Calculated properties

We ran HSE06@PBE on Li3PSe2S2 (Fmm2) (SL with (m, n) = (1, 1)) and found that its theoretical band gap is 3.28 eV.
We ran SevenNet-0 (machine-learned potential) on HfZrW2N4 (P-3m1) (SL with (m, n) = (1, 1)) and found that its formation energy is -0.85 eV/atom.
When Al4SbAs3 (P3m1) is calculated with DFT (r2SCAN), the density is 3.858 g/cm³, the mean distance to the nearest neighbour is 2.486 Å, the lattice constant a is 4.091 Å, the lattice constant c is 13.49 Å and the mean distance from Al to its 4 nearest neighbours is 2.515 Å.
When a two-dimensional structure of GeSc2Se2Te2 (2L, parallel, top-layer Se over bottom-layer Te) is calculated with DFT (LDA), the theoretical band gap is 0.00 eV.
We ran DFT (PBE) on IrNiPtCu3 (P3m1) (SL with (m, n) = (2, 2)) (remark: doubtful) and found that its net magnetic moment is 0.16 μB/atom.
We ran PBE+D3(BJ) on a two-dimensional structure of ordered InSe0.5S0.5 (bilayer, one layer rotated by 180°, Se directly above In) (remark: doubtful) and found that its ionization energy is 6.07 eV.
When a two-dimensional structure of tungsten(IV) telluride (WTe2) (bilayer, one layer rotated by 180°, Te directly above W) is calculated with hybrid DFT (HSE06), the electron affinity is 3.48 eV.
We ran DFT (LDA) on a two-dimensional structure of PbBi2Te4 (2L, parallel, top-layer Te over bottom-layer Bi) and found that its theoretical band gap is 0.67 eV.
When Pd4SnPbGe2 (Pm) (SL with (m, n) = (1, 1)) is calculated with LAK (remark: doubtful: it includes the strain energy of another functional's geometry), the formation energy is -0.25 eV/atom.
We ran DFT (PBEsol) on FePt2Ni (P4/mmm) and found that its density of states within about 0.4 eV of the Fermi level is 0.926 states/eV per atom, its spin polarisation near the Fermi level is -46.78 % and its largest spin moment on one atom is 3.232 μB.
We ran DFT (PBEsol) on Be2Fe2CoNiSi2 (P-4m2) (1 + 1 superlattice) and found that its density of states within about 0.4 eV of the Fermi level is 0.348 states/eV per atom.
We ran MACE-MPA-0 (machine-learned potential) on HfTiCN (P-6m2) (SL with (m, n) = (2, 2)) and found that its elastic constant C44 is 104.9 GPa, its Poisson's ratio (Hill average) is 0.259, its longitudinal speed of sound in a polycrystal is 6.687 km/s, its transverse speed of sound in a polycrystal is 3.815 km/s and its elastic Debye temperature is 565.0 K. As measured, HfTiCN (alloy, Fm-3m) has a Poisson's ratio of 0.21 (sound velocity).
When Cs2SnGeBr6 (P4/mmm) (SL with (m, n) = (1, 1)) is calculated with DFT (r2SCAN), the formation energy is -1.39 eV/atom.
We ran rev-vdW-DF2 on herzenbergite (stannous sulfide) and found that its lattice constant a is 11.35 Å, its lattice constant b is 4.026 Å, its lattice constant c is 4.317 Å, its density is 5.079 g/cm³, its mean distance to the nearest neighbour is 2.648 Å and its mean distance from S to its 3 nearest neighbours is 2.679 Å. When SnS (Pnma) is measured, a = 11.19, b = 3.98, c = 4.33 Å (295 K, synchrotron powder XRD, on the paper's own axes) and the density is 5.22 g/cm³ (orthorhombic, 298 K).
We ran DFT (PBEsol) on MgVAsP (P-6m2) (SL with (m, n) = (2, 2)) and found that its net magnetic moment is 0.15 μB/atom.
When VSnSe2S2 (P2/m) (SL with (m, n) = (2, 2)) is calculated with DFT (r2SCAN), the net magnetic moment is 0.18 μB/atom.